DFT results

compound & symmetry & case & theory & remark & result & expt. \\
\hline
RbCrSe2 & R3m & neutral Se vacancy (site 2 of 2), 28-atom cell & r2SCAN & - & calculated widest DOS gap near the Fermi level EF 0.406 eV; calculated ε(lowest unoccupied) − ε(highest occupied) 0.000 eV & - \\
Ga5As3Sb2 & Cm & - & HSE06 & - & calculated widest DOS gap near the Fermi level EF 0.639 eV; calculated ε(lowest unoccupied) − ε(highest occupied) 0.639 eV & GaAs0.6Sb0.4 (alloy, F-43m): band gap = 0.95 eV (298 K, E0 transition; flash-evaporated films and bulk samples, optical measurement) \\
ringwoodite (magnesium orthosilicate) & - & - & PBEsol & - & calculated widest DOS gap near the Fermi level EF 4.931 eV; calculated ε(lowest unoccupied) − ε(highest occupied) 4.931 eV & Mg2SiO4 (forsterite, Pnma): band gap = 8.7 eV (300 K, normal-incidence specular reflectance) \\
Ga2AlB3As6 & Cm & neutral boron vacancy (V_B) (site 3 of 3), 48-atom supercell & optPBE-vdW & - & calculated widest DOS gap near the Fermi level EF 0.421 eV; calculated ε(lowest unoccupied) − ε(highest occupied) 0.000 eV & - \\
fergusonite-type yttrium orthovanadate & - & - & HLE17 & - & calculated widest DOS gap near the Fermi level EF 2.716 eV; calculated ε(lowest unoccupied) − ε(highest occupied) 2.716 eV & YVO4 (zircon, I41/amd): band gap = 3.8 eV (single crystal, optical absorption and reflectance) \\
Al2S3 & C2/m & - & DD-RSH-CAM & - & calculated widest DOS gap near the Fermi level EF 3.128 eV; calculated ε(lowest unoccupied) − ε(highest occupied) 3.128 eV & Al2S3 (wurtzite): band gap = 4.1 eV (298 K) \\
ordered AlP0.4As0.6 & C2 & selenium incorporated on the arsenic sublattice (Se_As) (site 1 of 2), Se doping level: 8.33% & r2SCAN+D3(BJ) & - & calculated widest DOS gap near the Fermi level EF 1.765 eV; calculated ε(lowest unoccupied) − ε(highest occupied) 0.000 eV & - \\
MgZn5S3Se3 & Cm & gold incorporated on the zinc sublattice (Au_Zn) (site 4 of 5), substitution level 1/15 & HSE06 & - & calculated widest DOS gap near the Fermi level EF 2.063 eV; calculated ε(lowest unoccupied) − ε(highest occupied) 0.000 eV & - \\
Sr2SnO4 & Cmce & Pb substituting for Sr, 1 in 8 & HSE06 & - & calculated widest DOS gap near the Fermi level EF 4.143 eV; calculated ε(lowest unoccupied) − ε(highest occupied) 4.143 eV & undoped Sr2SnO4 (Cmce): optical gap = 4.6 eV (roughly, at an unstated temperature, by optical absorption) \\
In6AlP2As5 & R3m & silicon incorporated on the arsenic sublattice (Si_As) (site 5 of 5), Si doping level: 6.67% & HSE06 & - & calculated widest DOS gap near the Fermi level EF 0.777 eV; calculated ε(lowest unoccupied) − ε(highest occupied) 0.000 eV & - \\
Rb2Cu2STe & Amm2 & N substituting for S, 1 in 6 & HSE06 & - & calculated widest DOS gap near the Fermi level EF 1.805 eV; calculated ε(lowest unoccupied) − ε(highest occupied) 1.805 eV; net μ_spin per cell 1 Bohr magnetons; highest spin moment of any atom 0.570 Bohr magnetons & - \\
vanadium monoselenide & Cmcm & cobalt incorporated on the vanadium sublattice (Co_V), substitution level 1/16 & HISS & doubtful & calculated widest DOS gap near the Fermi level EF 2.997 eV & - \\